Computed values

- PdIrSi2 (Pmn2_1), (001) biaxial strain, ε = -3%: DFT-PBEsol average volume per atom 13.8 Å³ per atom
- CsCl-type caesium hydride, shear strain of +2.25% between the [110] and [001] directions: DFT-PBE mean distance to the closest neighbouring atom 3.306 Å, minimum first-shell coordination distance d_min of Cs 3.306 Å, longest Cs–X distance (X = first-shell neighbor) 3.377 Å
- CoVSi (Pnma), (001) biaxial strain, ε = +3%: DFT-PBEsol strain energy per atom 24.47 meV/atom, avg. in-plane stress (+ = tension) 10.71 GPa
- gallium(III) antimonide (GaSb): RPBE (remark: without LO-TO splitting) ω_max(Γ) 211 cm-1 [experiment: highest zone-centre phonon = 225.6 cm⁻¹ (zinc blende, Raman scattering)]
- cubic spinel lithium manganese(III,IV) oxide: DFT-PBEsol density 4.598 g/cm^3, mean distance to the closest neighbouring atom 1.917 Å, a 8.054 Å, ⟨d_NN⟩ (Mn site, 6-fold coordination) 1.917 Å [experiment: density = 4.2 g/cm³ (spinel, theoretical density), a = 8.245 Å (spinel)]
- Pb2HgI6 (P3m1): HSE06@PBE calculated lowest direct band-gap energy E_dir 2.201 eV
- AuCu2 (P-3m1), -3% uniaxial strain along [0001]: DFT (LDA) mean lateral strain ε_lat 1.045 %
- VWO4 (Pna2_1): PBE+U net spin moment 0.50 Bohr magnetons per atom
- scheelite-type NaO4I: DFT-PBE (remark: without LO-TO splitting) ω_max(Γ) 798 cm-1 [experiment: highest zone-centre phonon = 847.3 cm⁻¹ (powder, 293 K, Raman)]
- ordered Cd0.2Hg0.8S (R3m): Stillinger-Weber (force field) (remark: without LO-TO splitting) ω_max(Γ) 368 cm-1
- TiSSe (P3m1): PBE+D3(BJ) heat of formation -1.27 eV/atom
- AgAu3Cu2Sn2 (Pm): PET-MAD-S 1.6 (machine-learned potential) heat of formation 0.03 eV/atom